Computed values

crystal, space group, system, method, remark, result, measured
SnCu, Cmcm, -, DFT-HSE06, doubtful: it includes the strain energy of another functional's geometry, E_f 0.04 eV per atom, -
Sc2BiLaO6, Imm2, -, DFT-PBEsol, doubtful, electron band mass 0.76 m_0, -
Ag5YBa2S6, C2/m, under biaxial strain of -0.5% in the (010) plane, r2SCAN0, -, theoretical lowest direct bandgap 3.190 eV, -
MnHgCd2S4, R3m, -, PET-OMat-S (machine-learned potential), not the ground state, E_f -0.49 eV per atom, -
V5Zn, Cmmm, -, DFT-PBEsol, -, electronic density of states near the Fermi level (within about 0.2 eV) 1.139 states/eV per atom; Hill shear modulus 54.76 GPa; Young's modulus (Voigt–Reuss–Hill average) 149.2 GPa; Poisson's ratio (Voigt–Reuss–Hill average) 0.362; longitudinal sound speed in the polycrystalline material 6.093 km/s; polycrystalline shear wave velocity 2.834 km/s, -
AlAgSe2O8, C2/m, -, DFT-r2SCAN, -, cell volume per atom 13.0 A^3/atom, -
beryllium telluride, P-3m1, -, SevenNet-l3i5+D3(BJ) (machine-learned potential), without LO-TO splitting, highest phonon wavenumber at q = 0 (without LO–TO splitting) 515 cm⁻¹, "BeTe (F-43m): highest zone-centre phonon = 461 cm⁻¹ (film, Raman scattering)"
KNaCdTe2, I-4m2, -, HSE12, -, theoretical band gap 1.99 eV, -